With PBEsol+DMFT, we obtain for RuNiMgGa (space group No. 216) a largest lasting moment of a d shell in the paramagnet of 0.095 μB, a largest instantaneous moment of a d shell of 1.366 μB and a mass enhancement of the quasiparticles of 1.262.

With PBEsol, we obtain for IrCoSi₂ (space group No. 31) (remark: doubtful) a phonon-limited resistivity at 300 K of 133.5 μΩ cm.

With rMS-RPBEl, we obtain for RbAg₃Te₂ (space group No. 164) (ε_biax = -0.8% in the (0001) plane) an energy relative to the unstrained cell of 0.251 meV/atom and a mean in-plane stress, positive in tension of -0.115 GPa.

With LDA, we obtain for WNb₄ (space group No. 12) a calculated band gap of 0.00 eV.

With r2SCAN, we obtain for BaCuAgSnGe (space group No. 44) a volume of 23.5 Å³/atom.

Calculations on AgK₂Rb₂F₅ (space group No. 12) with DSH yield a calculated smallest direct gap of 8.650 eV.

Measurements on unstrained HfSiO4 (I41/amd) find a highest zone-centre phonon of 1022 cm⁻¹ (powder, Raman spectroscopy). Calculations on hafnium(IV) silicate (space group No. 141) (ε_biax = +2% in the (110) plane) with PBEsol (remark: without LO-TO splitting) yield a top optical phonon of 977 cm-1.

With PET-OMat-S (machine-learned potential), we obtain for CoWF₆ (space group No. 148) a lowest optical phonon at the zone centre (negative if imaginary) of 93.32 cm⁻¹.

With r2SCAN, we obtain for Sc2TiNbGe2 (space group P-4m2) a density of states within about 0.2 eV of the Fermi level of 0.738 states/eV per atom.

Calculations on SnSi7 (space group P-4m2) (+0.5% biaxial strain in the (001) plane) with TASK yield a calculated band gap of 0.67 eV.

With PBEsol, we obtain for FePdPt₂ (space group No. 123) (ε_[110] = -0.75%, uniaxial) (remark: without LO-TO splitting) a top optical phonon of 221 cm-1.

With r2SCAN, we obtain for InBiTe₂ (space group No. 160) an energy of formation of -0.25 eV/atom.